Calculated properties

PET-OMat-S (machine-learned potential) predicts that TiFePb [Cmcm, #63] has a mean atomic volume of 17.4 Å³/atom.
DFT-LDA predicts that Zn₃Sn₅ [Pmmm, #47] has a theoretical VBM–CBM gap of 0.00 eV.
r2SCAN meta-GGA gives MgCd₃S₄ [P2₁/m, #11] a theoretical direct band gap of 1.263 eV.
MGGAC predicts that Cs₂MgCdAg₂S₄ [C222, #21] has a median ħω of optical transitions of 6.736 eV.
r2SCAN meta-GGA predicts that In4SiO8 [C2/m] has a mean atomic volume of 13.0 Å³/atom.
r2SCAN meta-GGA gives Ba2IrPtIn4 [Amm2] (remark: doubtful) a cell parameter along the c axis of 11.66 Å.
M06-SX gives L21 ZrPd₂In a mean atomic volume of 18.0 Å³/atom.
r2SCAN meta-GGA gives VAl₂ [I4/mmm, #139] (remark: not the ground state) a mean atomic volume of 14.6 Å³/atom.
GGA-PBEsol gives MgPt8 [I4/mmm] a ΔEf of -0.26 eV per atom.
GGA-PBEsol predicts that Ru₄Ir₅ [I4/mmm, #139] has a mean atomic volume of 13.7 Å³/atom.
HSEsol predicts that RhPd3 [Pmmn] has a net spin moment of 0.73 μB/atom.
r2SCAN meta-GGA gives AgBiSiSe₄ [P1, #1] a mean atomic volume of 27.9 Å³/atom.
N12-SX predicts that C₄₀H₆₀N₂O₆ [P-1, #2] (pressurized to 2 GPa) has a theoretical direct band gap of 1.677 eV. In experiments on C40H60N2O6 (P-1), the optical gap is 1.91 eV (film, optical absorption).
DFT-LDA gives Nb₄Cu₃Rh [Pmmm, #47] (remark: doubtful: it includes the strain energy of another functional's geometry) a ΔEf of -0.04 eV per atom.
GGA-PBEsol predicts that HfTaNb [P3m1, #156] has a wavenumber of the lowest-lying optical phonon at the Brillouin zone centre (negative if imaginary) of 90.75 1/cm.
rev-vdW-DF2 predicts that V₂MoS₄Se₂ [P3m1, #156] has a net spin moment of 0.17 μB/atom.